DFT results

Task: estimate the PBEsol result for Ti$_2$CN in P$\bar{3}$m1, No. 164.
Answer: length of lattice vector a 3.007 Å and length of lattice vector c 14.72 Å

Task: estimate the PBEsol result for A7 Sb.
Answer: length of lattice vector a 4.324 Å, length of lattice vector c 11.04 Å, ρ 6.784 g/cc, avg. NN distance r$_{NN}$ 2.933 Å and closest atom–atom distance 2.933 Å
In experiments on it, a = 4.31, c = 11.279 Å (powder, 298 K) and the density is 6.68 g/cm³ (grey, 293 K).

Task: estimate the PBEsol result for monoclinic WO3 in P21/c.
Answer: length of lattice vector a 7.618 Å, lattice constant b 7.463 Å, length of lattice vector c 7.717 Å and β angle of the conventional unit cell 90.29 °
In experiments on it, a = 7.297, b = 7.528, c = 7.68 Å (monoclinic, powder, P21/n setting, XRD Rietveld refinement, on the paper's own axes).

Q: What does PBEsol give for sulfur substituting for arsenic ($\mathrm{S_{As}}$) in Zn$_3$Rb$_2$GeAs$_4$ in C222, No. 21 (with 12.5% sulfur)?
A: The length of lattice vector a is 5.822 Å, the lattice constant b is 14.33 Å, the length of lattice vector c is 5.817 Å, the average distance from the impurity site to the 4 nearest atoms is 2.515 Å and the ΔV$_{atom}$/V$_{atom}$ is 0.399 %.

Q: What does PBE give for zirconium substituting for titanium ($\mathrm{Zr_{Ti}}$) in rutile (TiO$_2$) (1 out of 8)?
A: The length of lattice vector a is 4.698 Å, the length of lattice vector c is 3.011 Å, the average distance from the impurity site to the 6 nearest atoms is 2.091 Å and the ΔV$_{atom}$/V$_{atom}$ is 3.698 %.

Q: What does PBE give for Mo$_2$W in Fmmm, No. 69?
A: The length of lattice vector a is 3.170 Å, the lattice constant b is 4.482 Å, the length of lattice vector c is 13.46 Å, the ρ is 13.05 g/cc, the avg. NN distance r$_{NN}$ is 2.743 Å and the closest atom–atom distance is 2.741 Å.

Q: What does PBE+D3(BJ) give for rhombohedral WS$_2$?
A: The length of lattice vector a is 3.156 Å, the length of lattice vector c is 18.10 Å, the ρ is 7.910 g/cc, the avg. NN distance r$_{NN}$ is 2.408 Å and the average interlayer spacing is 6.034 Å.
In the lab, it shows a = 3.158, c = 18.49 Å (diffraction) and a density of 7.73 g/cm³ (3R).

Task: estimate the PBE+D3(BJ) result for Cl substituting for Se (next to 3 Ga) in In3GaTe2Se2 in P3m1 (1 in 8).
Answer: length of lattice vector a 4.140 Å, length of lattice vector c 16.91 Å, average distance from the impurity site to the 3 nearest atoms 2.674 Å and ΔV$_{atom}$/V$_{atom}$ 1.078 %

Task: estimate the PBEsol result for silicon substituting for boron ($\mathrm{Si_{B}}$) in calcite-type GaBO$_3$ (1 out of 8).
Answer: length of lattice vector a 4.639 Å, length of lattice vector c 14.31 Å, average distance from the impurity site to the 3 nearest atoms 1.674 Å and ΔV$_{atom}$/V$_{atom}$ 3.179 %

Q: What does LDA give for copper substituting for mercury ($\mathrm{Cu_{Hg}}$) (next to 2 Se and 2 Te) in Hg$_4$SSe$_2$Te in Amm2, No. 38 (with 25% copper)?
A: The length of lattice vector a is 4.152 Å, the lattice constant b is 8.467 Å, the length of lattice vector c is 11.81 Å, the average distance from the impurity site to the 4 nearest atoms is 2.414 Å and the ΔV$_{atom}$/V$_{atom}$ is -9.311 %.

Q: What does PBEsol give for fluorite-type In$_2$Pt?
A: The length of lattice vector a is 6.373 Å.
In experiments on In2Pt (Fm-3m), a = 6.366 Å (cubic).

Task: estimate the PBEsol result for antimony substituting for germanium ($\mathrm{Sb_{Ge}}$) in GeS in R3m, No. 160 (with 25% antimony).
Answer: length of lattice vector a 3.624 Å, length of lattice vector c 10.79 Å, average distance from the impurity site to the 6 nearest atoms 2.760 Å and ΔV$_{atom}$/V$_{atom}$ 6.518 %

Task: estimate the PBEsol result for monoclinic Li2ZrO3 in C2/c.
Answer: length of lattice vector a 5.332 Å, lattice constant b 9.021 Å, length of lattice vector c 5.366 Å, ρ 4.239 g/cc, avg. NN distance r$_{NN}$ 2.077 Å and β angle of the conventional unit cell 111.6 °
In the lab, Li2ZrO3 (C2/c) shows a = 5.422, b = 9.022, c = 5.419 Å (neutron powder diffraction, on the paper's own axes) and a density of 4150 kg/m³ (298 K, theoretical density).

Q: What does PBEsol give for silver substituting for cadmium ($\mathrm{Ag_{Cd}}$) in hexagonal CdCsBr$_3$ (1 out of 6)?
A: The length of lattice vector a is 7.614 Å, the length of lattice vector c is 6.760 Å, the average distance from the impurity site to the 6 nearest atoms is 2.750 Å and the ΔV$_{atom}$/V$_{atom}$ is -0.240 %.

Task: estimate the PBEsol result for Ti$_2$ZrN$_3$ in I4/mmm, No. 139.
Answer: length of lattice vector a 3.077 Å and length of lattice vector c 13.01 Å

Task: estimate the r2SCAN+D3(BJ) result for ordered AlTe0.25Se0.25S0.5 in P3m1.
Answer: length of lattice vector a 3.738 Å and length of lattice vector c 16.35 Å